DFT results

With LDA, we obtain for hafnium silicate (HfSiO4) (P2, #3) (remark: doubtful) a directional harmonic mean hole mass ⟨1/mh*⟩⁻¹ of 2.146 m₀.
In the lab, unstrained MnCO3 (R-3c) shows a volume of 10.29 Å³/atom (295 K, diffraction). With r²SCAN, we obtain for calcite-type manganese carbonate (-0.5% biaxial strain in the (10-10) plane) a V/N of 10 Å3/atom.